wurtzite BP in P6_3mc, hexagonal by GGA-PBEsol → elastic constant C33 464.7 GPa, elastic constant C44 133.6 GPa
h-BN by rev-vdW-DF2 → elastic constant C33 36.18 GPa, elastic constant C44 3.91 GPa [experiment: C33 = 27 GPa (hexagonal layered, inelastic x-ray scattering), C44 = 7.7 GPa (hexagonal layered, inelastic x-ray scattering)]
t-Se by revPBE+D3(BJ) → elastic constant C33 109.6 GPa, elastic constant C44 50.55 GPa, Poisson's ratio (Hill average) 0.196, longitudinal speed of sound in a polycrystal 3.530 km/s, transverse speed of sound in a polycrystal 2.170 km/s, elastic Debye temperature 249.9 K [experiment: C33 = 74.1 GPa (hexagonal, single crystal, 300 K), C44 = 14.9 GPa (hexagonal, single crystal, 300 K), Poisson's ratio = 0.27 (from measured elastic constants, ultrasonic), longitudinal speed of sound = 3350 m/s, or 3.35 km/s (293 K), Debye temperature = 150 K (hexagonal, determined at low temperature); Se (amorphous): transverse speed of sound = 0.96 km/s (290 K)]
anti-K2NiF4-type Ca4Sb2O by r2SCAN+rVV10 → elastic constant C33 99.09 GPa, elastic constant C44 32.03 GPa, Poisson's ratio (Hill average) 0.221, longitudinal speed of sound in a polycrystal 5.185 km/s, transverse speed of sound in a polycrystal 3.104 km/s, elastic Debye temperature 348.7 K
rhombohedral Al2O3 in R-3, rhombohedral by r2SCAN+D3(BJ) → elastic constant C33 374.6 GPa, elastic constant C44 104.7 GPa, Poisson's ratio (Hill average) 0.226, longitudinal speed of sound in a polycrystal 10.31 km/s, transverse speed of sound in a polycrystal 6.137 km/s, elastic Debye temperature 978.3 K [experiment: Al2O3 (R-3c): Debye temperature = 1026 K (from elastic constants, from Voigt-Reuss-Hill speeds of measured elastic constants); Al2O3 (phase not stated): Poisson's ratio = 0.27 (ceramic, 99.5% Al2O3), transverse speed of sound = 6300 m/s (direct shear wave propagation); Al2O3 (α, R-3c): longitudinal speed of sound = 11.2 km/s]
hexagonal GeO2 by GGA-PBEsol → elastic constant C33 101.9 GPa, elastic constant C44 30.79 GPa, Poisson's ratio (Hill average) 0.234, longitudinal speed of sound in a polycrystal 4.049 km/s, transverse speed of sound in a polycrystal 2.385 km/s, elastic Debye temperature 329.4 K [experiment: C33 = 118 GPa (single crystal, Brillouin scattering), C44 = 38.6 GPa (single crystal, Brillouin scattering), longitudinal speed of sound = 4.1 km/s (α-quartz, polycrystal), transverse speed of sound = 2.55 km/s (α-quartz, polycrystal); GeO2 (amorphous): Poisson's ratio = 0.21; GeO2 (rutile, P42/mnm): Debye temperature = 773.3 K (293 K, from elastic constants, Hill average of single-crystal elastic constants, ultrasonic pulse)]
hcp Ru, at 4 GPa by GGA-PBEsol → elastic constant C33 754.5 GPa, elastic constant C44 217.2 GPa [experiment: Ru (hcp, P63/mmc) at ambient pressure: C44 = 180.6 GPa; Ru (hexagonal, P63/mmc) at ambient pressure: C33 = 624 GPa (single crystal, 298 K)]
tetragonal Ga3PAs2 in I-4m2, tetragonal by GGA-PBE → elastic constant C33 107.6 GPa, elastic constant C44 54.92 GPa, Poisson's ratio (Hill average) 0.226, Vickers hardness (empirical estimate) 6.627 GPa, longitudinal speed of sound in a polycrystal 5.115 km/s, transverse speed of sound in a polycrystal 3.042 km/s
hexagonal PbGe in P6_3mc, hexagonal by GGA-PBE → elastic constant C33 71.88 GPa, elastic constant C44 16.12 GPa, Poisson's ratio (Hill average) 0.282, longitudinal speed of sound in a polycrystal 2.995 km/s, transverse speed of sound in a polycrystal 1.651 km/s, elastic Debye temperature 170.0 K
tetragonal SnZnPF in P4/mmm, tetragonal by r²SCAN → elastic constant C33 207.4 GPa, elastic constant C44 18.21 GPa, Poisson's ratio (Hill average) 0.318, longitudinal speed of sound in a polycrystal 4.006 km/s, transverse speed of sound in a polycrystal 2.071 km/s, elastic Debye temperature 259.4 K
2H-MoSe2 in P6_3/mmc, hexagonal, at 1 GPa by LDA → elastic constant C33 69.97 GPa, elastic constant C44 24.00 GPa [experiment: MoSe2 (P63/mmc) at ambient pressure: C33 = 54.9 GPa (femtosecond pump-probe), C44 = 17.75 GPa (Raman spectroscopy)]
hexagonal In2ScAlO6 in P-6m2, hexagonal by r²SCAN → elastic constant C33 293.3 GPa, elastic constant C44 88.02 GPa, Poisson's ratio (Hill average) 0.321, longitudinal speed of sound in a polycrystal 7.188 km/s, transverse speed of sound in a polycrystal 3.691 km/s, elastic Debye temperature 539.6 K
trigonal TaWSSe3 in P3m1, trigonal by PBE+D3(BJ) → elastic constant C33 68.64 GPa, elastic constant C44 15.30 GPa
trigonal ordered Mg0.5Zn0.5O in P3m1, trigonal by AM05 → elastic constant C33 142.7 GPa, elastic constant C44 44.78 GPa, Poisson's ratio (Hill average) 0.353, longitudinal speed of sound in a polycrystal 6.623 km/s, transverse speed of sound in a polycrystal 3.160 km/s, elastic Debye temperature 461.7 K
hexagonal MoSSe in P6_3mc, hexagonal by GFN1-xTB (tight binding) (remark: doubtful: it relaxed to a cell whose proportions differ from the given one's by over 8%) → elastic constant C33 81.09 GPa, elastic constant C44 5.90 GPa, Poisson's ratio (Hill average) 0.302
tetragonal ordered Sc0.5Al0.5N in P4/mmm, tetragonal, at 6 GPa by GGA-PBE → elastic constant C33 421.9 GPa, elastic constant C44 202.5 GPa